1. BaWO3 (space group Pm-3m): DFT (PBEsol) average DOS within approximately ±0.2 eV of the Fermi level 0.329 states/eV per atom, arithmetic mean of the Voigt and Reuss shear moduli 99.42 GPa, aggregate Young's modulus Y (VRH) 257.4 GPa, elastic modulus C11 400.5 GPa, elastic modulus C12 112.6 GPa, elastic modulus C44 77.30 GPa
2. TaHfC2 (space group P4/mmm), pressurized to 5 GPa: DFT (PBEsol) average DOS within approximately ±0.2 eV of the Fermi level 0.265 states/eV per atom, Fermi-surface average of vF 8.059 10⁵ m/s
3. Sn8S2Se3Te3 (space group Pmm2): RPBE (remark: doubtful: the gap is so narrow that the bands may be crossed or inverted) theoretical electronic band gap 0.1 eV
4. Hf5Al2C3 (space group R-3m): DFT (PBE) unit-cell parameter a 3.284 Å, cell length c 51.10 Å, ρ_calc 10.26 g/cm³, average nearest-neighbor distance 2.411 Å, shortest Hf–neighbor distance in the first coordination shell 2.230 Å, longest Hf bond length in the first coordination shell 2.349 Å
5. HfZrTiN3 (space group P-3m1), ordered, space group P-3m1, 33% unlike pairs: DFT-LDA (remark: doubtful: it includes the strain energy of another functional's geometry) E_form -2.2 eV/atom
6. BaSrBi6 (space group P4/mmm): WC (remark: doubtful) average DOS within approximately ±0.2 eV of the Fermi level 0.548 states/eV per atom
7. CsRbGeBr3I3 (space group C2), cell parameters taken from CsRbSnBr3I3: DFT (PBEsol) average nearest-neighbor distance 2.849 Å, average Ge-site bond length (6 nearest neighbors) 2.631 Å
8. Cd3F2Br4 (space group I4/mmm), +2.4% isotropic strain within the (001) plane: r2SCAN meta-GGA (remark: without LO-TO splitting) ω_max(Γ) 508 cm⁻¹
9. SnSiGe2 (space group Cm), +1% biaxial strain in the (001) plane: WC energy relative to the unstrained structure 2.034 meV/atom, average in-plane normal stress (+ tensile, − compressive) 1.231 GPa
10. metallic silver (space group Fm-3m): LDA (VWN) average DOS within approximately ±0.2 eV of the Fermi level 0.271 states/eV per atom, Fermi-surface average of vF 13.98 10⁵ m/s
11. Pt2GeSi (space group Pmn21), +1% isotropic strain within the (010) plane: r²SCAN+SOC density of states at the Fermi level 0.222 states/eV per atom
12. 2H-stannic sulfide (space group P-3m1), (0001) biaxial strain, ε∥ = +2.4%, ε⊥ = 0: PBE+D3(BJ) wavenumber of the lowest-lying optical phonon at the Brillouin zone centre (negative if imaginary) 189.9 cm⁻¹
13. Nb3CP2 (space group R32): PET-OMat-S (machine-learned potential) B0 199 GPa
14. TaWTe4, 2D sheet: r2SCAN meta-GGA WF 5.0 eV
15. In3AlP4 (space group R3m): DFT (PBE) E_form -0.4 eV/atom
16. WGeSi (space group Cm), uniaxial strain ε = +1% along [010]: DFT-LDA longest W bond length in the first coordination shell 2.721 Å, strain averaged over the two transverse directions -0.151 %
17. Ni2PAsS2 (space group P21), +2% isotropic strain within the (001) plane: PET-OMat-S (machine-learned potential) energy relative to the unstrained structure 7.367 meV/atom, average in-plane normal stress (+ tensile, − compressive) 3.844 GPa
18. Zn2HgSeTe2 (space group P3m1): Stillinger-Weber (force field) arithmetic mean of the Voigt and Reuss shear moduli 19.39 GPa, aggregate Young's modulus Y (VRH) 51.98 GPa, elastic modulus C11 77.91 GPa, elastic modulus C12 40.63 GPa, elastic modulus C13 40.21 GPa, elastic modulus C33 90.88 GPa
19. 3C-SiC (space group F-43m), +2.4% uniaxial strain along [001], other dimensions held: GW (G0W0@LDA) theoretical electronic band gap 2.1 eV; vs observed: unstrained SiC (F-43m): band gap 2.3 eV
20. Mg2Pd (space group P6222): EAM (force field) (remark: doubtful: it relaxed to a cell whose proportions differ from the given one's by over 8%) B0 60 GPa
21. HfZrSi2O8 (space group I-4m2): r2SCAN meta-GGA V/N 11 Å^3/atom
22. Li2FeO3 (space group C2/m), (001) biaxial strain, ε∥ = +2%, ε⊥ = 0: DFT (PBEsol) average nearest-neighbor distance 1.936 Å, shortest Li–neighbor distance in the first coordination shell 1.991 Å, longest Li bond length in the first coordination shell 2.185 Å
23. Zn2SeTe (space group R3m): PET-OMAD-S (machine-learned potential) V/N 25 Å^3/atom
24. Ge3Si5 (space group R3m): DFT (PBE) E_form 0.0 eV/atom